Calculated properties

Sn3SSe2 (P-3m1, trigonal) was studied in PBEsol, where its volume equals 25.3 Å³/atom.

Within PBEsol, a free-standing 2D crystal of Hf4TiSnS12 is found to have a theoretical smallest direct gap of 0.438 eV.

Within MACE-MPA-0 (machine-learned potential), L10 TiGa (-1.2% uniaxial strain along [001]) is found to have an energy relative to the unstrained cell of 0.782 meV/atom and a uniaxial stress, positive in tension of -1.320 GPa.

Pb8S2Se3Te3 (Pmm2, orthorhombic) was studied in PBE, where its theoretical band gap equals 0.57 eV.

hafnium(IV) silicate (P-6m2, hexagonal) was studied in MACE-MPA-0 (machine-learned potential), where its volume equals 23.4 Å³/atom. As measured, HfSiO4 (I41/amd) has a volume of 10.73 Å³/atom (diffraction).

Within LDA, Y2Sc5N7 (R-3m, rhombohedral) (+3% biaxial strain in the (0001) plane) (remark: doubtful) is found to have an energy relative to the unstrained cell of 28.48 meV/atom.

HgBe3S2Te2 (P3m1, trigonal) was studied in PBEsol, where its hole mass (harmonic mean over directions) equals 0.386 m_e.

Within GFN1-xTB (tight binding), anatase TiO2 (I41/amd) is found to have a volume of 10.2 Å³/atom. In the lab, TiO2 (I41/amd) shows a volume of 11.37 Å³/atom (298 K, diffraction).